Sn2Ge5Si in R3m was studied in DFT-LDA, where its density of states N(E) averaged over approximately EF ± 0.2 eV equals 0.135 states/eV per atom.

FeMnB2 in #38 was studied in DFT (PBE), where its density of states N(E) averaged over approximately EF ± 0.2 eV equals 0.542 states/eV per atom, its Fermi velocity averaged over the Fermi surface equals 2.977 10⁵ m/s, its spin polarisation of the electronic states near the Fermi level equals -28.55 % and its highest spin magnetic moment among all atomic sites equals 1.801 μ_B.

Within DFT (PBE), ZrAlN in #157 (in the unit cell of TiAlN) is found to have a calculated band gap of 0.00 eV.

Within GLLB-SC, YScGaN3 in #156 (-2% biaxial strain parallel to (0001)) is found to have a calculated band gap of 2.31 eV.

Within DFT-LDA, MoReS2Te2 in #187 (under 6 GPa) is found to have a density of states N(E) averaged over approximately EF ± 0.2 eV of 0.482 states/eV per atom.

Within DFT (PBEsol), AlInN2 in #10 (P2/m site ordering, fraction of unlike pairs = 67%) is found to have an energy difference ΔE with respect to the Pm arrangement having 44% dissimilar-atom pairs of 112.8 meV atom⁻¹.

Within PET-OMat-S (machine-learned potential), KHfAsCl2 in #187 is found to have a C44 of 14.38 GPa.

Within DFT (PBEsol), InBN2 in #160 (under 2.5 GPa) is found to have an average volume per atom of 10.2 Å3/atom.

Pd4GeSn in P-6m2 was studied in DFT-LDA (remark: doubtful: it includes the strain energy of another functional's geometry), where its formation energy from the elements equals -0.45 eV atom⁻¹.

Within r²SCAN+rVV10, B2 RuNb in Pm-3m (remark: doubtful: the cell is unstable against strain in DFT) is found to have a C11 of 136.8 GPa, a C12 of 313.8 GPa and a C44 of 72.86 GPa.

HfW2VO8 in #115 was studied in WC, where its magnetic moment equals 0.12 μ_B/atom.

GeSiN2O in #8 (+1% uniaxial deformation along [010]) was studied in HSE06@PBE, where its calculated band gap equals 4.86 eV.

Within DFT (PBE), CdIn4As4Se in #160 (remark: without LO-TO splitting) is found to have an ω_max(Γ) of 211 cm-1.

Within PET-MAD-S 1.6 (machine-learned potential), alpha-Ta (under 6 GPa) is found to have an average volume per atom of 17.4 Å3/atom. Experiment gives Ta (Im-3m) at ambient pressure a volume of 18.06 Å³/atom (diffraction).

Within r2SCAN meta-GGA, CSi3O8 in #65 is found to have an electron band mass of 0.55 mₑ.

Within PBE+D3(BJ), BeBrCl in #55 (-3% uniaxial deformation along [001]) (remark: without LO-TO splitting) is found to have an ω_max(Γ) of 666 cm-1.

Within SevenNet-0 (machine-learned potential), PbSi3 in R3m (remark: doubtful: it relaxed to a cell whose proportions differ from the given one's by over 8%) is found to have an average volume per atom of 25.2 Å3/atom.

Within DFT (PBEsol), HfTi3C2N2 in #25 (+3% uniaxial deformation along [010]) is found to have an average volume per atom of 10.4 Å3/atom.

Sb2Pb2O7 in #227 was studied in PET-OMAD-S (machine-learned potential), where its average volume per atom equals 14.1 Å3/atom. When it is measured, the volume is 12.78 Å³/atom (diffraction).

CuInSnO4 in Pmc21 (at 7.5 GPa) was studied in r2SCAN meta-GGA, where its unit-cell parameter a equals 3.155 Å, its cell parameter along the b axis equals 9.457 Å, its unit-cell edge length c equals 5.348 Å, its mass density equals 7.514 g/cc, its mean nearest-neighbour distance equals 2.086 Å and its smallest first-neighbour distance of copper equals 2.131 Å.

Mg2PI in P3m1 was studied in DFT-LDA, where its electron band mass equals 0.34 mₑ.

Within CHGNet 0.3.0 (machine-learned potential), LiMg7 in #187 (+0.5% biaxial strain parallel to (0001)) is found to have a ΔE vs. the undeformed cell of 0.185 meV atom⁻¹ and an average in-plane stress (tensile positive) of 0.260 GPa.

Ba3ZrTi2O9 in #38 (+1% biaxial strain parallel to (100)) was studied in rigid-ion Morse (force field) (remark: doubtful), where its ΔE vs. the undeformed cell equals 2.408 meV atom⁻¹ and its average in-plane stress (tensile positive) equals 2.795 GPa.

La2CoSnO6 in Fm-3m was studied in r2SCAN meta-GGA (remark: doubtful: it includes the strain energy of another functional's geometry), where its formation energy from the elements equals -2.50 eV atom⁻¹.